Computed values

alunite (KAl₃(SO₄)₂(OH)₆); LAK; bulk modulus K 72 GPa
Ba₄Ag₃Ge₂₀ [Pm3̄n, cubic]; GGA-PBEsol; lattice parameter along the a axis 10.804 Å [lab value: a = 10.847 Å (clathrate type I, 298 K)]
Ca12Al14O33 [I-4]; HSE; lattice parameter along the a axis 12.010 Å; length of lattice vector c 11.910 Å
U3Si [I4/mcm]; HSE; volume per atom 19 A^3/atom [lab value: volume 19.77 Å³/atom (diffraction)]
Nb5Ge3 [I4/mcm]; RPBE; volume per atom 17 A^3/atom
zircon-type LuPO₄; MS2; E_f -3.1 eV per atom [lab value: formation enthalpy -1956 kJ/mol, or -3.378 eV/atom (powder, 298.15 K, oxide-melt solution calorimetry)]
NaH3Se2O6 [P21/c]; LDA; lattice parameter along the a axis 5.613 Å; b-axis length 4.523 Å; length of lattice vector c 11.425 Å; angle β between lattice vectors a and c 118.68 degrees
filled skutterudite EuRu₄Sb₁₂; r²SCAN+D4; longitudinal sound velocity 4.58 km/s; v_T 2.51 km/s; Θ_D 288 K [lab value: Debye temperature 262 K (filled skutterudite, single crystal, calorimetric, fitted together with an Einstein mode)]